DFT results

crystal	symmetry	case	method	result	measured
ScIn3N4	Pm-3m	-	PET-OMAD-S (machine-learned potential)	longitudinal sound velocity v_l (polycrystalline) 6.592 km s⁻¹; v_t (polycrystal) 3.789 km s⁻¹; Debye temperature from elastic constants 543.3 K	-
In4GaN2As3	R3m, rhombohedral	-	PET-MAD-S 1.6 (machine-learned potential)	c44 27.27 GPa	-
YPt2Si2	I4/mmm, tetragonal	-	r²SCAN+D3(BJ)-ATM	N(E) within ~0.2 eV of E_F 0.541 states/eV per atom	-
SrAl2TiO6	R32	-	rSCAN	conduction-band effective mass 1.51 m₀	-
Ru2ZrN3	P-3m1, trigonal	-	r²SCAN	N(E) within ~0.4 eV of E_F 0.579 states/eV per atom	-
WMoO6	P2_1, monoclinic	-	GGA-PBEsol	lattice parameter a 3.894 Å; lattice constant b 7.509 Å; lattice constant c 7.628 Å; crystal density 5.595 g/cm3; average nearest-neighbor distance ⟨d_NN⟩ 1.784 Å; conventional-cell β 90.04 °	-
WSn3S8	R-3m	-1.6% biaxial strain in the (0001) plane	PET-OMAD-S (machine-learned potential)	volume 22.5 Å³/atom	-
Sr2NF	R-3m, rhombohedral	-	GGA-PBE	computed minimum direct band gap 1.569 eV	-
rock-salt SrTe	Fm-3m	-3.6% biaxial strain in the (111) plane, other dimensions held	GW (G0W0 from PBE)	computed band gap E_g 2.39 eV	unstrained SrTe (Fm-3m): smallest direct gap = 3.6 eV (optical spectroscopy)
CaCdSn2	Amm2	-	LAK	N(E) within ~0.2 eV of E_F 0.365 states/eV per atom; Fermi-surface average of v_F 7.092 10⁵ m/s	-
Sr2BiNbO6	Pmm2, orthorhombic	pressurized to 8 GPa	GGA-PBE	hole eff. mass (directional harmonic avg.) 0.445 m₀	-
ScGa2In3N6	C2/m, monoclinic	+3% uniaxial deformation along [001]	r²SCAN	lattice parameter a 5.533 Å; lattice constant b 9.462 Å; lattice constant c 5.683 Å; crystal density 7.311 g/cm3; average nearest-neighbor distance ⟨d_NN⟩ 2.193 Å; minimum first-shell distance around Ga 2.155 Å	-
AlGaB2As4	P-42m, tetragonal	-	GGA-PBEsol	crystal density 4.839 g/cm3; average nearest-neighbor distance ⟨d_NN⟩ 2.212 Å; lattice parameter a 5.154 Å; lattice constant c 5.399 Å; average distance from the As site to its 4 nearest neighbors 2.274 Å	-
TaHfMoC3	P3m1, trigonal	-	r²SCAN	volume 11.3 Å³/atom	-
PdIr	R-3m, rhombohedral	biaxial ε_∥ = -2.4%, (0001) plane	GGA-PBE	N(E) within ~0.2 eV of E_F 1.335 states/eV per atom; Fermi-surface average of v_F 3.811 10⁵ m/s; E_strained − E_unstrained 30.78 meV per atom; ⟨σ_∥⟩ (tension positive) -14.40 GPa	-
B8N7P	Pm	+1.6% uniaxial strain along [010], other dimensions held	PET-MAD-S 1.6 (machine-learned potential)	E_strained − E_unstrained 3.675 meV per atom; uniaxial normal stress (compression negative) 10.92 GPa	-